First-principles data

Compound	Symmetry	Case	Theory	Remark	Result	measured
CoCu6	#148	-	r2SCAN	-	transverse speed of sound in a polycrystal 2.596 km/s; elastic Debye temperature 384.1 K	-
Co2AlSi2	#164	-3% equibiaxial strain in (0001), other strain components zero	HSE06	-	computed band gap 0.00 eV	-
TiFeSn	#194	-	PET-OMat-S (machine-learned potential)	-	volume 16.1 Å³/atom	TiFeSn (F-43m): volume 21.14 Å³/atom (diffraction)
Ca3ZnO	#221	-	r²SCAN+rVV10	-	volume 21.9 Å³/atom	-
SnPb4Se5	#166	[1-100] axis strained uniaxially by +1.2%	r2SCAN	-	lattice constant a 4.383 Å; lattice constant c 53.00 Å; density 7.638 g/cm³; mean distance to the nearest neighbour 3.068 Å; shortest distance from Sn to its first shell of neighbours 3.029 Å; longest distance from Sn to its first shell of neighbours 3.041 Å	-
Ru5NiCu4	#156	-	PBEsol	doubtful	largest spin moment on one atom 0.242 μB	-
BeAg2F4	I-42m	-	HSE06+BSE	-	binding energy of the lowest direct exciton 0.876 eV	-
LiScPdNi	F-43m	on the lattice of MgScPdNi	LDA	-	density of states within about 0.2 eV of the Fermi level 0.524 states/eV per atom; mean Fermi velocity 4.701 10⁵ m/s; largest spin moment on one atom 0.000 μB	-